Calculated properties

* Ta-Co-Al compound Ta3Co4Al [P4/mmm]: PBEsol heat of formation -0.32 eV per atom
* B2 calcium monoselenide: LDA conduction-band effective mass 0.44 m_e
* Fe-Ga-In compound Fe5GaIn2 [P4/mmm], pressure: 10 GPa: GAM magnetic moment per atom 1.58 Bohr magnetons per atom
* Pd10SeS7 [P1], +2% axial strain in the [010] direction: r2SCAN V/N 17.1 Å^3/atom
* Co-Li compound CoLi7 [Fm-3m]: HSE12 (remark: not the ground state) calculated energy gap 0.00 eV
* Ta-Ru compound TaRu [P4/mmm], pressure: 12 GPa: MS-B86bl V/N 15.0 Å^3/atom [lab value: TaRu (P4/mmm) at ambient pressure: volume = 15.79 Å³/atom (diffraction)]
* C6H8I2N2Ni [P2/c]: M06-2X calculated energy gap 6.26 eV
* C10H2Br2O2S2 [C2/c]: vdW-DF3-opt2 reciprocal of the direction-averaged inverse hole effective mass 1.887 m_e
* cadmium mercury zinc telluride CdHgZn2Te4 [Amm2], Cm site ordering, fraction of unlike pairs = 46%: r2SCAN conduction-band effective mass 0.07 m_e
* C18H14O2S2 [P-1], pressure: 1 GPa: rev-vdW-DF2 calculated minimum direct band gap 1.057 eV
* V-Mn-Ru compound V4MnRu [P4/mmm]: r2SCAN V/N 12.7 Å^3/atom
* Mo-Au compound MoAu3 [Pmmn]: OFR2 reflectivity R(λ = 589 nm) 50.43 %, refractive index at a wavelength of 589 nm 3.485, absorption index k at 589 nm 2.830, refractive index at a wavelength of 193 nm 1.331, absorption index k at 193 nm 2.208
* Y4LuP5 [I4/m], +1% biaxial strain in the (001) plane: r2SCAN density of states within about 0.2 eV of the Fermi energy 0.070 states/eV per atom, elastic strain energy 2.978 meV per atom, mean in-plane stress σ∥ (positive = tensile) 2.189 GPa
* scandium indium aluminum nitride Sc3InAlN5 [R3m], pressure: 4 GPa: r2SCAN V/N 10.9 Å^3/atom
* lithium cadmium lead oxide Li2CdPbO4 [P2/m]: r2SCAN average nearest-neighbor distance at the 6-coordinate Li site 2.269 Å
* uranium palladium antimonide UPdSb2 [P4/nmm], (001) biaxial strain, ε = +1%: SevenNet-l3i5 (machine-learned potential) elastic strain energy 1.351 meV per atom, mean in-plane stress σ∥ (positive = tensile) 0.928 GPa